| formula | space group | case | method | remark | net moment [μB/atom] | expt. |
|---|---|---|---|---|---|---|
| Ni2CoFe | Pmm2, #25 | - | WC | - | 1.40 | - |
| FeCl2 (ferrous chloride) | C2/m, #12 | - | revPBE | not the ground state | 0.00 | FeCl2 (R-3m): saturation moment per atom = 1.467 μB (single crystal, in a saturating field, 4.2 K, saturation magnetisation above the metamagnetic transition) |
| V3FeHgO10 | C2/m, #12 | - | DFT-r2SCAN | - | 0.27 | - |
| trirutile CrTa2O6 | P42/mnm, #136 | - | DFT-r2SCAN | - | 0.00 | - |
| FeSrNO2 | P4/mmm, #123 | - | DFT-PBEsol | - | 0.43 | - |
| LiMnPO4 (lithium manganese phosphate) | R-3, #148 | - | PW91 | not the ground state | 0.71 | - |
| GaMnGe | P4/nmm, #129 | -1% biaxial strain in the (100) plane | DFT (LDA) | - | 0.74 | unstrained GaMnGe (Cu2Sb type, P4/nmm): saturation moment per atom = 0.553 μB |
| Fe | I4/mmm | +2.25% shear strain between [100] and [001] | DFT-PBE | - | 0.00 | Fe (bct, I4/mmm): saturation moment per atom = 2.2 μB (40 K, 0.8 nm film on MgO(001), Au capped, polarised neutron reflection) |
| PtFe2Ru | P4/mmm, #123 | +1% biaxial strain in the (001) plane, other dimensions held | optB88-vdW | - | 0.00 | - |
| Ni9PtFe2 | P4/mmm, #123 | - | PW91 | - | 0.93 | - |
| Heusler SnMnNi2 | - | - | DFT-PBEsol | - | 1.00 | saturation moment per atom = 1 μB (L2_1 Heusler, 3 K, SQUID M(H) extrapolated from 7 T) |
| Fe4Cr3SrO12 | Im-3, #204 | - | PBE+U | - | 0.50 | - |
| CuMnF4 | Cmmm, #65 | - | DFT (LDA) | - | 0.67 | - |
| BaMnF4 | Cmc21 | spins ferromagnetic | LAK | - | 0.83 | - |
| LiFeAs (lithium iron arsenide) | P4/nmm, #129 | spins ferromagnetic | DFT-PBE | - | 0.11 | - |
| ordered Mn3In0.5Ga0.5C | P4/mmm, #123 | +1.5% biaxial strain in the (001) plane | DFT-PBE | - | 0.98 | - |